{"formula": "SnSiO4", "sg": "Cmmm", "case": "Pm order with 67% unlike pairs", "xc": "SevenNet-l3i5 (machine-learned potential)", "cell volume per atom [Å^3/atom]": 10.1}
{"formula": "SnS2", "sg": "Pa-3", "xc": "GGA-PBE", "cell volume per atom [Å^3/atom]": 21.8}
{"formula": "ordered Sn0.125Si0.875", "sg": "P3m1, trigonal", "case": "uniaxial strain ε = +1.2% along [0001]", "xc": "SCAN", "cell volume per atom [Å^3/atom]": 21.8}
{"formula": "MnFeCo2Ni4", "sg": "Pmm2, orthorhombic", "case": "(010) in-plane biaxial strain of -0.5%", "xc": "MEAM (force field)", "cell volume per atom [Å^3/atom]": 11.2}
{"formula": "beta-copper mercury iodide", "case": "(100) in-plane biaxial strain of +2.4%", "xc": "LDA", "cell volume per atom [Å^3/atom]": 29.5, "experiment": "unstrained Cu2HgI4 (I-42m): volume = 32.45 Å³/atom (diffraction)"}
{"formula": "VNbSiN", "sg": "R3m, rhombohedral", "case": "at a pressure of 4.5 GPa", "xc": "PET-OMat-S (machine-learned potential)", "cell volume per atom [Å^3/atom]": 12.5}
{"formula": "CsCl-type cobalt monosilicide", "sg": "Pm-3m, cubic", "xc": "GGA-PBEsol", "cell volume per atom [Å^3/atom]": 10.5}
{"formula": "Mg3Zn2CdSe6", "sg": "P31m, trigonal", "xc": "MACE-MPA-0 (machine-learned potential)", "cell volume per atom [Å^3/atom]": 26.5}
{"formula": "C16 Zr2Ni", "sg": "I4/mcm", "case": "-1.5% biaxial strain in the (100) plane", "xc": "r²SCAN", "cell volume per atom [Å^3/atom]": 18.1, "experiment": "unstrained Zr2Ni (I4/mcm): volume = 18.47 Å³/atom (diffraction)"}
{"formula": "Si5CGe4", "sg": "I-4m2, tetragonal", "case": "(001) in-plane biaxial strain of -1%", "xc": "GGA-PBE", "cell volume per atom [Å^3/atom]": 18.9}
{"formula": "NaCu3Ru2S6", "sg": "C2/m, monoclinic", "xc": "PET-OMat-S (machine-learned potential)", "cell volume per atom [Å^3/atom]": 19.9}
{"formula": "MnFePtNi9", "sg": "P4mm, tetragonal", "case": "(110) in-plane biaxial strain of -0.8%", "xc": "MACE-MPA-0 (machine-learned potential)", "cell volume per atom [Å^3/atom]": 11.5}
{"formula": "cubic SrTiO3", "sg": "Pm-3m", "case": "at 3 GPa", "xc": "GGA-PBEsol", "cell volume per atom [Å^3/atom]": 11.6, "experiment": "SrTiO3 (Pm-3m) at ambient pressure: volume = 11.85 Å³/atom (diffraction)"}
{"formula": "gallium phosphide (GaP)", "sg": "R-3m, rhombohedral", "xc": "PBE+D4", "cell volume per atom [Å^3/atom]": 20.2, "experiment": "GaP (F-43m): volume = 20.24 Å³/atom (diffraction)"}
{"formula": "Al4AsN3", "sg": "Cm, monoclinic", "xc": "r2SCAN+D4", "cell volume per atom [Å^3/atom]": 12.9}
{"formula": "MnTa2W2Cr", "sg": "C2/m, monoclinic", "xc": "r²SCAN", "remark": "doubtful", "cell volume per atom [Å^3/atom]": 15.6}